Computed values

crystal  space group  system  functional  remark  calculated minimum direct band gap [eV]  measured
MoSe2  -  sheet, +2% uniaxial strain in its plane, at right angles to a shortest lattice vector  GFN1-xTB (tight binding)  -  1.217  -
ScGaBN3  P-3m1  -  PBE  -  0.758  -
Mg6SnZnSe8  C2/m  -3% biaxial strain in the (001) plane  GLLB-SC  -  1.920  -
BiSbS3  -  sheet, +1.5% uniaxial strain in its plane, at right angles to a shortest lattice vector  HSE06@PBE  -  1.673  -
Cu6Hg3As4S12  R3  +1.5% uniaxial strain along [0001]  HSE06  -  1.149  -
rock-salt rubidium iodide  -  -  rSCAN  -  4.352  band gap 6.1 eV (rocksalt)
GaAl3N4  Cm  -  PBE0  -  5.639  Al0.75Ga0.25N (alloy, wurtzite, P63mc): band gap 5.25 eV (film, 300 K, deep-UV photoluminescence)
Ag2GaAlO4  Pc  -  PBE+D4  -  0.709  -
alpha-NaOH  Cmcm  started as P21/m  PBE0  -  5.256  -
InGaSSe  P-6m2  uniaxial [0001] strain of -2%  HSE06@PBE  -  1.188  -
HfSSe  -  2D form, +1.5% equibiaxial in-plane strain  HSEsol  -  2.368  -
ScGaO3  C2/m  same cell size and shape as InGaO3  PBE  -  3.262  -
Mg2SnSiN4  I-4  uniaxial [100] strain of -0.75%  HSE06@PBE  -  3.817  -
Ti3SiGe4  P3m1  same cell size and shape as Sn3SiGe4  PBEsol  doubtful: the gap is so narrow that the bands may be crossed or inverted  0.138  -
MgCdZn2S4  Pm  same cell size and shape as MgCdZn2Se4  PBE0  -  3.142  -
Pb2HfSnO6  P4/mmm  -  mBJ  -  3.405  -
cubic barium titanate  Pm-3m  -  rSCAN  -  2.273  band gap 3.41 eV (thermal gap from high-temperature equilibrium conductivity (above 600 C), conductivity minimum vs PO2)
MgAl2S2Se2  C2  same cell size and shape as MgGa2S2Se2  PBE0@PBE  -  4.626  -
alpha-silicon nitride  P31c  -  HSE06  -  6.160  optical gap 5.6 eV (powder, diffuse reflectance edge)
ordered W0.5Mo0.5S2  P-6m2  -  r2SCAN  -  1.595  W0.5Mo0.5S2 (alloy, P63/mmc): smallest direct gap 1.92 eV (80 K, reflectance)
Sn2HfTiO6  I4mm  same cell size and shape as Ge2HfTiO6  HSE03  -  2.938  -
rutile HfO2  P42/mnm  -  GW (G₀W₀@LDA)  -  5.883  HfO2 (monoclinic, P21/c): smallest direct gap 5.61 eV (powder, 300 K, diffuse reflectance)
KLaTi2O6  Fm-3m  -  HSEsol  -  3.123  -
ordered Ge0.25Si0.75  P-4m2  -  HSE06@PBE  -  1.161  -
ordered RuGe0.25Si0.75  R3  uniaxial [0001] strain of +0.75%  PBE  -  0.271  -
orthorhombic BaF2  Pnma  -  HSE06  -  8.888  BaF2 (fluorite, Fm-3m): smallest direct gap 11.0 eV (single crystal, Γ15-Γ1 interband transition, above exciton peak, reflection spectra)
cubic perovskite PbSnO3  Pm-3m  -  HSE06@PBE  -  3.929  PbSnO3 (Fd-3m): band gap 2.8 eV (powder, UV-vis diffuse reflectance)
Ga2AlP3  P3m1  +1% biaxial strain in the (0001) plane  HSE06@PBE  -  2.587  -
ordered Ge0.1875Si0.8125  Cm  -  PBE  -  0.863  -
hexagonal diamond Si  P63/mmc  +1.2% biaxial strain in the (0001) plane  GW (G₀W₀@LDA)  -  1.385  unstrained Si (diamond, Fd-3m): smallest direct gap 3.4 eV (approximate)
double perovskite Cs2AgAsCl6  Fm-3m  uniaxial [001] strain of +1.2%  SCAN  -  2.539  -
TiSiC2  P63mc  -  HSEsol  -  1.657  -